Computed values

C6Nb5Zr in R32 (at 3 GPa) was studied in rSCAN, where its calculated band gap equals 0.00 eV.
ordered SnS0.2Se0.4Te0.4 in Imm2 (+1% biaxial strain in the (100) plane) was studied in PBEsol, where its strain energy per atom equals 1.322 meV atom⁻¹ and its mean in-plane stress (negative in compression) equals 0.807 GPa.
Within PBEsol, α-germanium nitride (-1.5% biaxial strain in the (11-20) plane) is found to have a unit-cell edge length a of 8.162 Å, a c-axis lattice parameter of 5.862 Å, a density of 5.309 g cm⁻³, a mean nearest-neighbour (NN) spacing of 1.824 Å, a shortest N nearest-neighbour distance of 1.814 Å and a longest N–neighbour distance in the first coordination sphere of 1.850 Å. Experimentally, unstrained Ge3N4 (α, P31c) has a = 8.202, c = 5.941 Å and a density of 5.25 g/cm³.
ordered GeS0.25Se0.75 in Pm was studied in rev-vdW-DF2, where its calculated band gap equals 0.76 eV. Measurements on GeS0.25Se0.75 (alloy, Pnma) find a band gap of 1.27 eV (nanostructure, diffuse reflectance).